Crystal	Space group	Case	Method	Remark	Result	measured
1T-TiSe<sub>2</sub>	P-3m1, no. 164	uniaxially strained by +0.75% along [1-100]	vdW-DF	-	DOS near E<sub>F</sub> (about ±0.2 eV) 0.274 states/eV per atom; average band velocity magnitude at E<sub>F</sub> 2.636 10⁵ m/s; E<sub>strain</sub> 0.399 meV atom⁻¹; σ (uniaxial, tension positive) 0.692 GPa	-
MnBa<sub>2</sub>Se<sub>4</sub>	Fmmm, no. 69	uniaxially strained by -3% along [100]	DFT (PBEsol)	not the ground state	total magnetic moment per atom 0.0 μB/atom	-
C<sub>4</sub>H<sub>10</sub>F<sub>4</sub>SiS<sub>2</sub>	P2<sub>1</sub>/c, no. 14	cell parameters taken from C<sub>4</sub>H<sub>10</sub>F<sub>4</sub>GeS<sub>2</sub>	SCAN0	-	theoretical direct band gap 7.709 eV	-
NiMo<sub>2</sub>Nb	R-3m, no. 166	-	r2SCAN meta-GGA	-	enthalpy of formation 0.3 eV/atom	-
Al5N3As2	R3m	-	SG4	doubtful: it includes the strain energy of another functional's geometry	enthalpy of formation -0.6 eV/atom	-
Mn2Pd3	I4/mmm	spins parallel	WC	-	theoretical E<sub>gap</sub> 0.0 eV	-
Cu<sub>4</sub>Pt<sub>3</sub>Ta<sub>3</sub>	P3m1, no. 156	-	MACE-MPA-0 (machine-learned potential)	-	lowest zone-center optical phonon frequency (negative if imaginary) 22.30 1/cm	-
ZnAuCo2Ba4	P-6m2, hexagonal	-	HSE06 hybrid DFT	-	total magnetic moment per atom 0.5 μB/atom	-
C10H8Cl2F2N2Pt	P-1	at 0.5 GPa	rVV10	-	V/N 11 Å³ per atom	C10H8Cl2F2N2Pt (P-1) at ambient pressure: volume = 11.95 Å³/atom (150 K, diffraction)
In2CuAu3Sn3	P3m1	-	vdW-DF-C09	-	V/N 23 Å³ per atom	-
Fe7Pd9	I4/mmm	-0.5% biaxial strain in the (110) plane	PBEsol+DMFT	not the ground state	largest persistent d-electron local moment in the paramagnet 2.833 Bohr magnetons; max. d-shell μ<sub>inst</sub> 2.967 Bohr magnetons	-
IrCo<sub>2</sub>TiSi<sub>5</sub>	P3m1, no. 156	ε<sub>biax</sub> = +1% in the (0001) plane	DFT (PBEsol)	-	DOS near E<sub>F</sub> (about ±0.2 eV) 0.532 states/eV per atom; E<sub>strain</sub> 1.948 meV atom⁻¹; mean biaxial stress (tension positive) 2.300 GPa	-